DFT results

TiCoRhSi [#65], under an applied pressure of 5 GPa / r2SCAN / theoretical band gap: 0.00 eV
UCu2P2O10 [#12] / PBEsol+U / hole mass (harmonic mean over directions): 1.772 m_e / largest spin moment on one atom: 0.709 μB
ScBi2Sb [#36] / HSE06 / volume: 27.4 Å³/atom
Zr8Cr [#139] / HSE06 / volume: 22.0 Å³/atom
Ru2PdNiSiGe3 [P1], P1 order with 50% unlike pairs / PET-OMat-S (machine-learned potential) / formation energy: -0.35 eV/atom
TiCo2 [#141] / r2SCAN (remark: doubtful) / volume: 12.0 Å³/atom [experimental value: TiCo2 (Fd-3m): volume 12.55 Å³/atom (diffraction)]
ZnCN2 [#166] / TM / electron effective mass: 0.70 m_e
Cd2SnSiAs4 [#39] / r2SCAN / formation energy: -0.18 eV/atom
IrN2 [P21/c] / PBEsol / hole mass (harmonic mean over directions): 0.403 m_e
RbAlAsH [#186] / HLE17 / electron effective mass: 0.20 m_e
MnCo3 [#194] / r2SCAN / magnetic moment: 2.20 μB/atom [experimental value: Co0.75Mn0.25 (alloy, Fm-3m): saturation moment per atom 0.5 μB (magnetisation)]
CCl3F3Ge [#12], +3% [100] uniaxial strain / DD-r²SCANH / theoretical band gap: 9.36 eV
Ge2TiTe4 [#12] / PBEsol / volume: 26.8 Å³/atom
TiRhCoGa [F-43m] / r2SCAN / density of states within about 0.4 eV of the Fermi level: 0.341 states/eV per atom / spin polarisation near the Fermi level: 88.10 % / largest spin moment on one atom: 1.197 μB
Zn2PbS3 [#164] / PBEsol / volume: 18.6 Å³/atom
Ni3Ag2CuSn2 [#6] / PBEsol / volume: 14.5 Å³/atom
SrPd2In [#194] / PBEsol / formation energy: -0.62 eV/atom
NiMn2TiO6 [#146] / HSE06 / formation energy: -2.17 eV/atom
CdHgZn2Te4 [#6] / Stillinger-Weber (force field) / lowest optical phonon at the zone centre (negative if imaginary): 47.16 cm⁻¹
ZrTiSe3Te [#8], under an applied pressure of 4.5 GPa / rev-vdW-DF2 / volume: 22.3 Å³/atom
K2OsBr6 [#225], -2% [111] uniaxial strain / HSE06 (remark: doubtful: the cells may be in different spin or electronic states, so their differences needn't come from the stated change) / largest spin moment on one atom: 1.637 μB
rocksalt RbCl [#225] / r2SCAN / Poisson's ratio (Hill average): 0.288 / longitudinal speed of sound in a polycrystal: 3.181 km/s / transverse speed of sound in a polycrystal: 1.737 km/s / elastic Debye temperature: 174.3 K [experimental value: Poisson's ratio 0.3 (polycrystal, 298 K), longitudinal speed of sound 3.08 km/s (at 298 K), transverse speed of sound 1.658 km/s (rock salt, 298 K, Hill average of single-crystal elastic constants, ultrasonic pulse), Debye temperature 169 K (from elastic constants at 4.2 K)]
RbYIn2Br6 [#146], lattice parameters set to RbYIn2Cl6 values / r2SCAN (remark: doubtful: it relaxed to a cell whose proportions differ from the given one's by over 8%) / hole mass (harmonic mean over directions): 1.620 m_e
C8H9NSe [#2], (001) in-plane biaxial strain of +0.75% / HSEsol (remark: doubtful) / hole mass (harmonic mean over directions): 1.450 m_e